DFT results

| Crystal | Space group | measured | Method | Cell volume per atom [Å³/atom] |
|---|---|---|---|---|
| orthorhombic C₂FeNb₄ | No. 63 | - | r2SCAN | 13.5 |
| tetragonal CaPd₉Y₂ | No. 123 | - | r2SCAN | 17.2 |
| KAc2NbO6 | C2/m | - | r2SCAN | 17.0 |
| cubic K₄MgNp₃O₁₂ | No. 229 | - | r2SCAN | 14.8 |
| hexagonal BaBiPt | No. 187 | - | r2SCAN+rVV10 | 30.7 |
| monoclinic Cs₃DyEr₂Te₆ | No. 12 | - | r2SCAN+rVV10 | 38.3 |
| triclinic AgBr₁₂Cu₅ | No. 2 | - | r2SCAN+U+rVV10 | 25.5 |
| trigonal ErI₆KSn | No. 149 | - | r2SCAN+rVV10 | 44.0 |
| monoclinic CeP₂S₇Tl₂ | No. 14 | volume = 25.06 Å³/atom (175 K, diffraction) | r2SCAN+rVV10 | 25.1 |
| Ta5Nb5W2 | C2/m | - | r2SCAN | 17.6 |
| monoclinic B₄Ir₅Rh | No. 12 | - | r2SCAN | 11.7 |
| tetragonal Al₁₄V | No. 136 | - | r2SCAN | 15.8 |
| quadruple perovskite Cu₃Mn₄O₁₂Tm | - | - | r2SCAN+U | 9.5 |
| triclinic C₁₁H₈N₂ | No. 2 | volume = 10.83 Å³/atom (296 K, diffraction) | r2SCAN+rVV10 | 9.9 |
| rhombohedral BrF₂Nd | No. 166 | - | r2SCAN+rVV10 | 19.0 |
| monoclinic copper(I) sulfate | No. 15 | - | r2SCAN | 13.0 |
| cubic HfMn₂V | No. 225 | - | r2SCAN | 15.6 |
| monoclinic Ag₃As₂Sr | No. 12 | - | r2SCAN | 21.5 |
| monoclinic MnS₂Te | No. 10 | - | r2SCAN+rVV10 | 23.4 |
| cubic Ga₄LaMn₃O₁₂ | No. 204 | - | r2SCAN+U | 10.2 |
| orthorhombic B₂CoV | No. 62 | - | r2SCAN | 8.5 |
| monoclinic C₁₈H₁₆BNO₄ | No. 9 | - | r2SCAN+rVV10 | 9.3 |
| Mg2Pt3In2 | R-3m | - | r2SCAN | 18.4 |
| ScRhSb | Pnma | - | r2SCAN | 19.2 |